Computed values

Within r2SCAN, HgLi [Fd-3m, cubic] is found to have a volume of 18.5 Å³ per atom. As measured, HgLi (Pm-3m) has a volume of 17.76 Å³/atom (diffraction).
Ni2VTiSb2 [I-42d, tetragonal] was studied in r2SCAN (remark: the magnetic order is undecided), where its largest atomic moment equals 2.28 μB, its magnetisation equals 0.00 T, its size of the spin polarisation at Fermi level equals 0.0 % and its lead of parallel spins over the best other order equals -2 meV per magnetic atom.
Within PBEsol, La3Ni10H17 [P-31m] is found to have a net moment of 0.00 μB per atom.
Within r2SCAN, SrIF [P4/nmm] is found to have a volume of 27.7 Å³ per atom.
AgCs3C4 [I-4m2, tetragonal] was studied in PBEsol, where its energy of formation equals 0.40 eV per atom.
Within r2SCAN, Co2FeTiP2 [I-42d, tetragonal] is found to have an energy of formation of -0.60 eV per atom.
B1 hafnium monocarbide was studied in PBE, where its net moment equals 0.00 μB per atom.
OsCuBa2O6 [I4/mmm, tetragonal] was studied in r2SCAN, where its volume equals 13.3 Å³ per atom.
Nb4Co8Al3Si [P4/mmm] was studied in r2SCAN, where its net moment equals 0.56 μB per atom.
PtLiK [P6_3/mmc, hexagonal] was studied in HSE06, where its calculated least direct gap equals 1.09 eV.
Within PBE, Bi2Ba2O2Se3 [C2/m, monoclinic] is found to have a volume of 27.5 Å³ per atom. In experiments on Bi2Ba2O2Se3 (P21/c), the volume is 26.45 Å³/atom (295 K, diffraction).
Within HSE06, C2H2N3Cl [Cmc2_1, orthorhombic] is found to have a calculated band gap of 5.33 eV.
Within HSE06, Li4BeN2 [R-3m] is found to have a net moment of 0.00 μB per atom.
Within r2SCAN, Heusler AlTiFe2 is found to have a net moment of 0.29 μB per atom. In experiments on AlTiFe2 (phase not stated), the saturation moment per atom is 0.0275 μB (4.2 K).
Within r2SCAN, AuScSb [P6_3/mmc, hexagonal] is found to have an energy of formation of -0.75 eV per atom.
Within r²SCAN+U, ReWK2O6 [Fm-3m, cubic] is found to have a largest atomic moment of 0.87 μB, a magnetisation of 0.00 T, a size of the spin polarisation at Fermi level of 0.0 % and a lead of parallel spins over the best other order of -165 meV per magnetic atom.
ScKRb2F6 [I4/m, tetragonal] was studied in r2SCAN, where its energy of formation equals -3.58 eV per atom.
Ba2ZrGeO6 [Fm-3m] was studied in r2SCAN, where its electronic permittivity by r2SCAN equals 4.47.
Within PBE, Al3CrO6 [R-3] is found to have an energy of formation of -2.71 eV per atom.
Within HSE06, BaB2S4 [Cc, monoclinic] is found to have a calculated band gap of 3.79 eV.
Within PBE, Pb2O4Te [C2/m, monoclinic] is found to have an energy of formation of -1.06 eV per atom.
Within r²SCAN+rVV10, RbInSe2 (rubidium indium diselenide) [I4/mcm, tetragonal] is found to have an energy given off on taking up O2 of 3.68 eV per molecule and a mass that the first step takes up as O2 of 6.7 %.
Mg4CeN4 [I4/m, tetragonal] was studied in PBE, where its energy of formation equals -0.79 eV per atom.
GaY3Te6 [Fdd2, orthorhombic] was studied in HSE06, where its calculated band gap equals 0.94 eV.
Within r2SCAN, Fe3Ca2O8 [C2, monoclinic] (species: O2, start: crystal) (remark: the crystal is unstable) is found to have an energy to give off O2 of -0.28 eV per molecule.
Within r²SCAN+rVV10, Sr3CeS7 [Imm2] is found to have a density of 3.79 g/cm³, an energy above competing phases of 4 meV/atom and a cohesive energy of 4.81 eV/atom.
ThRaF6 [R-3, rhombohedral] was studied in HSE06, where its calculated least direct gap equals 9.05 eV.
Ti2O3 (titanium sesquioxide) [C2/m, monoclinic] was studied in PBEsol, where its energy of formation equals -2.98 eV per atom. When Ti2O3 (β, R-3c) is measured, the formation enthalpy is -1520.9 kJ/mol, or -3.1526 eV/atom (298 K).
La8Fe2As9 [C2/m] was studied in r2SCAN, where its states at Fermi level equals 0.21 per eV per atom.
Rb2BaI4 [I-42d] was studied in HSE06, where its calculated least direct gap equals 4.86 eV.
MgTiB2O6 [R-3, rhombohedral] was studied in r2SCAN, where its density equals 3.46 g/cm³, its energy above competing phases equals 6 meV/atom and its cohesive energy equals 6.50 eV/atom.
Within r²SCAN+U, Sc2MnNiO6 [P2_1/c, monoclinic] is found to have a shear modulus of 95 GPa and a Young's modulus of 246 GPa.